| crystal | symmetry | system | method | remark | result | observed |
|---|---|---|---|---|---|---|
| RuNbCN | R3m, No. 160 | - | DFT-PBE | doubtful: it includes the strain energy of another functional's geometry | formation energy -0.24 eV per atom | - |
| Al$_3$P$_2$N | Imm2, No. 44 | - | GW (G0W0@PBE) | doubtful | calculated bandgap energy 1.19 eV | - |
| YLuCo$_6$B$_4$ | P6/mmm, No. 191 | - | PET-OMAD-S (machine-learned potential) | - | Debye temperature from elastic constants 543.9 K | - |
| zinc-blende GaAs | F-43m | - | DFT (LDA) | - | volume per atom 22.3 Å³/atom | volume 22.59 Å³/atom (diffraction) |
| O3-NaRhO$_2$ | R$\bar{3}$m, No. 166 | - | GLLB-SC | doubtful | electron effective mass m* 1.11 m0 | - |
| Cu$_3$Sn | Pm$\bar{3}$m, No. 221 | - | DFT-PBE | - | volume per atom 14.6 Å³/atom | Cu3Sn (Cmcm): volume 14.29 Å³/atom (293 K, diffraction) |
| Ag | Fm-3m | - | PET-OMAD-S (machine-learned potential) | - | polycrystalline P-wave velocity 3.930 km s⁻¹; v$_t$ (polycrystal) 1.940 km s⁻¹; Debye temperature from elastic constants 254.2 K | longitudinal speed of sound 3.65 km/s (isotropic), transverse speed of sound 1690 m/s (fcc), Debye temperature 212 K (fcc, at T near the Debye temperature, x-ray diffraction) |
| AlB2N2P | P3m1 | -2% biaxial strain in the (0001) plane | DFT-r2SCAN | - | volume per atom 9.2 Å³/atom | - |
| Sr$_2$ZnN$_2$ | I4/mmm, No. 139 | - | DFT-PBEsol | doubtful | electron effective mass m* 0.34 m0 | - |
| rock-salt calcia | Fm$\bar{3}$m, No. 225 | P = 4 GPa | DFT (LDA) | - | electron effective mass m* 0.52 m0 | CaO (phase not stated) at ambient pressure: electron mass 0.5 m_e (700 K, Hall mobility) |
| LiC | Immm, No. 71 | - | DFT-r2SCAN | - | calculated minimum vertical band gap 3.960 eV | - |
| B1 lead monotelluride | - | P = 1 GPa | DFT-PBEsol | - | unit-cell parameter a 6.397 Å; density ρ 8.495 g/cm3; average nearest-neighbor distance ⟨d$_{NN}$⟩ 3.198 Å; shortest Pb–X distance (X in the first shell) 3.198 Å; maximum distance from Pb to its first-shell neighbors 3.198 Å; volumetric strain -2.103 % | PbTe (Fm-3m): a = 6.461 Å (single crystal, undoped); PbTe (NaCl type, Fm-3m) at ambient pressure: density 8.25 g/cm³ (X-ray density from lattice constant) |